Calculated properties

W4S5Se3 (space group P3m1), -1% (0001) biaxial strain by GFN1-xTB (tight binding) → volume 17 Å³ per atom
V3S4Se2 (space group P-3m1), +0.5% strain applied along the [11-20] axis by PBE+D3(BJ) → volume 17 Å³ per atom
Ta5NbC6 (space group C2/m), +1.6% uniaxial strain along [100] by GGA-PBEsol → density of states within about 0.4 eV of the Fermi level 0.317 states/eV per atom, energy relative to the unstrained cell 3.975 meV/atom, uniaxial stress, positive in tension 7.517 GPa
NiPtS2 (space group P-3m1) by MACE-MPA-0 (machine-learned potential) → volume 15 Å³ per atom
SiGe (space group P3m1), +1.5% biaxial strain parallel to (0001), zero out-of-plane strain by PET-OMAD-S (machine-learned potential) → lowest optical phonon at the zone centre (negative if imaginary) 70.49 cm⁻¹
CdSnP2 (space group P3m1), +1.5% strain applied along the [11-20] axis by revTPSS → density of states within about 0.2 eV of the Fermi level 0.139 states/eV per atom
InAlN2 (space group P-6m2), at 8 gigapascals by SCAN → calculated smallest direct gap 2.036 eV; vs experiment: Al0.5In0.5N (alloy, wurtzite, P63mc): optical gap = 2.56 eV (film, sputtered on sapphire, degenerate n-type 10^20-10^21 cm-3, Burstein-Moss shifted)
B1 LaSb by PET-OMat-S (machine-learned potential) → volume 35 Å³ per atom; vs experiment: volume = 34.17 Å³/atom (diffraction)
AsAlO3 (space group R3m) by SevenNet-l3i5+D3(BJ) (machine-learned potential) → lowest optical phonon at the zone centre (negative if imaginary) 249.5 cm⁻¹
MnCd3O4 (space group P4/mmm) by revPBE → magnetic moment 0.0 μB per atom
KScSn2O6 (space group Amm2) by PET-OMat-S (machine-learned potential) → volume 14 Å³ per atom
TaVSe5 (space group I4mm), at 4 GPa by GGA-PBE → calculated band gap 0.0 eV
Li2SrTaNbO7 (space group Cmmm) by GGA-PBEsol → energy relative to the I4mm order 0.283 meV/atom
α-NiS (space group P63/mmc), -1.2% biaxial strain in the (11-20) plane by GGA-PBE → density of states within about 0.2 eV of the Fermi level 0.615 states/eV per atom
Al2PSb (space group R3m), -1.6% (11-20) biaxial strain by GGA-PBEsol (remark: without LO-TO splitting) → highest zone-center phonon 428 cm⁻¹
Ti3InN4 (space group Pm-3m) by LDA → lowest optical phonon at the zone centre (negative if imaginary) 138.9 cm⁻¹